Computed values

cubic Ti₂MoIr (No. 225) / DFT-r2SCAN / intraband plasma energy at the r2SCAN level 5.74 eV / line resistivity at 8 nm linewidth and 300 K (square cross-section, r2SCAN) 29.3 micro-ohm cm / phonon-limited resistivity at 77 K from the Ziman formula (r2SCAN) 2.13 micro-ohm cm / r2SCAN relative temperature coefficient of the electron-phonon resistivity, d(ln ρ)/dT, at 300 K 0.38 % per K / τ_Drude (300 K, r2SCAN) 7.8 fs / ratio of the largest to the smallest principal resistivity calculated with r2SCAN 1
rhombohedral Rh₃InPbS₂ (No. 166) / PBEsol with the coupling to phonons / Sommerfeld constant γ 5.37 mJ/(mol K²)
hexagonal LuZn₃N₃ (No. 194) / a calculation of effective masses (r2SCAN on HSE06's structure, without spin-orbit coupling) / average hole effective mass 0.83 m0 / electron density-of-states effective mass 0.14 m0 / electron effective mass in the lightest direction 0.13 m0 / largest principal value of the conduction-band effective mass tensor 0.17 m0 / energy of the next band above the CBM at the same k-point, relative to the CBM 1.44 eV / density of states effective mass of holes m_dh 1.53 m0
hexagonal Li₂Pd (No. 191), temperature: 300 / self-consistent phonons (a learned potential corrected by PBEsol, on DFT's structure as the potential relaxed it when warm) / lowest static phonon frequency in the supercell at 300 K from SCPH with a PBEsol-corrected machine-learning potential -58 cm⁻¹ / static ω_min of the cell-doubling modes (SCPH, 300 K, PBEsol-corrected potential) 42 cm⁻¹ / lowest optical phonon frequency at Γ in the static limit at 300 K from SCPH with a PBEsol-corrected interatomic potential -58 cm⁻¹ / anharmonicity measure σ at 300 K (SCPH, PBEsol-corrected potential) 0.32 / V(300 K) from SCPH with a PBEsol-corrected MLIP 13.95 A^3/atom; vs expt.: volume = 14.09 Å³/atom (diffraction)
hexagonal KCd(CO₃)F (No. 187) / DFT-r2SCAN / calculated direct band gap 2.67 eV; vs expt.: optical gap = 5.11 eV (powder, diffuse reflectance)
trigonal Tc₂Pt₂B (No. 156) / r2SCANh / cell volume per atom 13 A^3/atom
monoclinic Na₂TiH₄Si₂O₉ (No. 5) / a learned potential, harmonic, on a structure that the potential relaxed and DFT didn't / lowest Γ-point optical phonon frequency from a machine-learned potential (negative if imaginary) 55 cm⁻¹ / maximum phonon frequency at Γ from a machine-learned interatomic potential (no NAC) 3790 cm⁻¹ / MLIP-predicted frequency of the softest cell-doubling mode (negative for an unstable mode) -60 cm⁻¹ / frequency of the most unstable phonon mode with a machine-learned interatomic potential (negative, or 0 if all modes are stable) -60 cm⁻¹ / maximum phonon frequency (machine-learning potential) 3791 cm⁻¹
rhombohedral Sn₄Bi₃ (No. 166) / r2SCAN+rVV10 / mass per unit volume 8.51 g/cm^3 / energy relative to competing phases 79 meV/atom / atomisation energy per atom 2.99 eV atom⁻¹ / total DOS at the Fermi energy 0.44 per eV per atom
tetragonal MgAu₂O₄ (No. 88) / DFT-r2SCAN / mass per unit volume 9.66 g/cm^3 / atomisation energy per atom 3.81 eV atom⁻¹
orthorhombic K₂NiTe (No. 63) / r2SCAN+rVV10 / mass per unit volume 3.72 g/cm^3 / energy relative to competing phases 441 meV/atom / atomisation energy per atom 2.78 eV atom⁻¹
tetragonal aluminum vanadate (No. 82) / at 0 K, r2SCAN / largest clamped electro-optic coefficient 2.76 pm/V / maximum clamped electro-optic figure of merit n³r 10.8 pm/V / maximum ratio of clamped n³r to the dielectric constant in the field direction 2.41 pm/V
orthorhombic Y₂AlSi₃ (No. 44) / linear response in r2SCAN / λ_ep (r2SCAN) 0.53
orthorhombic ScZnAl (No. 74) / DFT-r2SCAN / cell volume per atom 17 A^3/atom
ZnBe2Cl6 (Ibam) / DFT-r2SCAN / high-frequency dielectric constant 2.66
orthorhombic AgCuZnO₄ (No. 74) / DFT-r2SCAN / formation energy from the elements -0.6 eV atom⁻¹
cubic LuAc₂AlO₆ (No. 225) / DFT-r2SCAN (remark: without LO-TO splitting) / highest phonon wavenumber at q = 0 (without LO–TO splitting) 776 cm⁻¹